First-principles data

| crystal | space group | system | experimental value | functional | remark | result |
|---|---|---|---|---|---|---|
| Li₆LuP₄Y | C2/m | with the lattice vectors of Li₆YLuAs₄ | - | r²SCAN | - | average nearest-neighbor distance 2.598 angstrom; P-site bond length averaged over the 10 nearest neighbours 2.800 angstrom |
| BeZnSeTe | R3m | - | - | MACE-MPA-0 (machine-learned potential) | - | volume per atom 23.3 A^3/atom |
| N₂Sc₂Zr | R3̄m | - | - | PET-OMAD-S (machine-learned potential) | doubtful: it includes the strain energy of another functional's geometry | heat of formation -1.70 eV/atom |
| Ag₄AlZn₂ | Cmmm | - | - | OFR2 | doubtful: it includes the strain energy of another functional's geometry | heat of formation 0.00 eV/atom |
| S₃Se₃Sn₂Zr | P3m1 | with the lattice vectors of ZrPt₂S₃Se₃ | - | vdW-DF | doubtful: the gap is so narrow that the bands may be crossed or inverted | computed band gap 0.05 eV |
| Pb₂STe | R3̄m | - | - | GGA-PBEsol | - | volume per atom 29.3 A^3/atom |
| Cl₆Cs₂InLi | P3̄m1 | +1.5% strain applied along the [11̄00] axis | unstrained Cl6Cs2InLi (R-3m): volume 28.02 Å³/atom (diffraction) | PET-OMat-S (machine-learned potential) | - | volume per atom 31.3 A^3/atom |
| IrPdSi | F4̄3m | - | - | GGA-PBEsol | - | electronic density of states near the Fermi level (within about 0.2 eV) 0.350 states/eV per atom; average v_F 8.509 10⁵ m/s; Hill-averaged shear modulus G_H 84.27 GPa; modulus of elasticity (Hill average) 225.6 GPa; elastic modulus C11 419.4 GPa; elastic modulus C12 139.8 GPa |
| Cu₂Ga₂S₃Te | C2 | - | - | PET-MAD-S 1.6 (machine-learned potential) | - | volume per atom 20.6 A^3/atom |
| Ge₃Si₂Sn | I4̄m2 | - | - | r2SCAN-L | - | heat of formation 0.07 eV/atom |
| FGeSr | R3̄m | - | - | GGA-PBEsol | - | lowest zone-center optical phonon frequency (negative if imaginary) 89.46 1/cm |
| AgV₃ | Pm3̄n | - | - | r²SCAN | doubtful | volume per atom 14.3 A^3/atom |
| Mo₂P₄TaTi | Amm2 | - | - | PET-OMat-S (machine-learned potential) | - | Hill-averaged shear modulus G_H 113.7 GPa; modulus of elasticity (Hill average) 282.2 GPa; Poisson's ratio from the Hill-averaged bulk and shear moduli 0.241; isotropic aggregate V_P 6.655 km/s; transverse elastic wave velocity in the polycrystal 3.885 km/s; elastic Debye temperature θ_D 520.0 K |
| Pb₃S₂Se₄Sn₃ | C2 | - | - | r²SCAN | - | heat of formation -0.54 eV/atom |
| CHf₃N₃Nb | P3m1 | with the lattice vectors of Hf₃ZrCN₃ | - | r²SCAN | - | bulk resistivity at room temperature 88.6 micro-ohm cm |
| GePt₃Si₄ | R3 | - | - | GGA-PBEsol | without LO-TO splitting | maximum zone-center phonon frequency (no LO-TO splitting) 339 1/cm |
| CdZn7S5Se3 | P3m1 | - | - | N12 | - | computed E_g (direct) 1.571 eV |
| W3Ru | Pm-3n | - | - | TPSS | - | electronic density of states near the Fermi level (within about 0.2 eV) 1.063 states/eV per atom |
| GeSSe | I2₁2₁2₁ | - | - | rSCAN | - | effective mass of electrons 0.68 m_0 |
| CdHgSSe₃Zn₂ | Cm | (001) biaxial strain, ε = +0.75% | - | HSE | - | volume per atom 25.3 A^3/atom |
| Br₃ClHgRb₂ | Cm | - | - | r²SCAN | - | average high-frequency dielectric constant 3.130; static refractive index n(0) averaged over directions 1.769 |
| HfMn₄Zr | F4̄3m | -1% strain applied along the [110] axis | - | PET-OMat-S (machine-learned potential) | - | volume per atom 14.2 A^3/atom |
| GaIn₃N₅Y | R3m | - | - | r2SCAN+rVV10 | - | heat of formation -0.49 eV/atom |
| CuIr₂Rh₂RuW₂ | C222 | - | - | HSE | - | electronic density of states near the Fermi level (within about 0.4 eV) 0.400 states/eV per atom; ω_max(Γ) of the simulation cell 239.9 1/cm; WCuIrRh–WRuIrRh mixing energy (I4̄m2 endmembers as reference) 23.91 meV/atom |